| crystal | symmetry | case | method | result | lab value |
|---|---|---|---|---|---|
| Rb$_2$MoCl$_6$ (rubidium molybdenum chloride) | Fm$\bar{3}$m | - | DFT-PBEsol | DOS within ~0.2 eV of E$_F$ 0.607 states/eV per atom; spin polarisation of the electronic states near the Fermi level 100 %; maximum spin magnetic moment on a single atom 1.608 Bohr magnetons | - |
| BaSr2V2O8 | R-3m | - | DFT-r2SCAN | net spin moment 0.00 μB/atom | - |
| Hf$_3$V$_2$N$_5$ (hafnium vanadium nitride) | R$\bar{3}$m | +1% uniaxial strain along [0001] | MACE-MPA-0 (machine-learned potential) | mean atomic volume 10.6 Å³/atom | - |
| SnGeSiN4 | P21/m | -2% biaxial strain in the (001) plane | HSE06@PBE | calculated band gap 3.36 eV | - |
| ordered GeS$_{0.5}$Se$_{0.5}$ | Pmc2$_1$ | +3% biaxial strain in the (001) plane, other dimensions held | rev-vdW-DF2 | calculated direct band gap 1.204 eV | unstrained GeS0.5Se0.5 (alloy, Pnma): smallest direct gap = 1.38 eV (polarised absorption and photoreflectance) |
| NiFe intermetallic | R$\bar{3}$m | +1.5% biaxial strain in the (0001) plane | EAM (force field) | mean atomic volume 11.5 Å³/atom | unstrained NiFe (P4/mmm): volume = 11.49 Å³/atom (diffraction) |
| CdTiO3 | Imma | on the lattice of ZnTiO3 | DFT-PBEsol | mean nearest-neighbour distance 1.941 angstrom; mean distance between the cadmium site and the 5 closest atoms 2.223 angstrom | - |
| PtNi$_3$Si$_8$ (platinum nickel silicide) | Cmmm | - | PET-OMat-S (machine-learned potential) | mean atomic volume 14.1 Å³/atom | - |
| BiAlO$_3$ (bismuth aluminum oxide) | R3m | - | PW91 | mean atomic volume 11.5 Å³/atom | - |
| BaPbZr$_2$O$_6$ (barium lead zirconium oxide) | P4/mmm | at 6 GPa | SevenNet-0+D3(BJ) (machine-learned potential) | mean atomic volume 14.4 Å³/atom | - |
| KGeAsCl$_2$ | P$\bar{6}$m2 | at 1.5 GPa | DFT-PBE | volume strain ε$_V$ -5.352 % | - |
| B2 PdAl | Pm$\bar{3}$m | - | DFT-PBEsol | mean atomic volume 14.1 Å³/atom | - |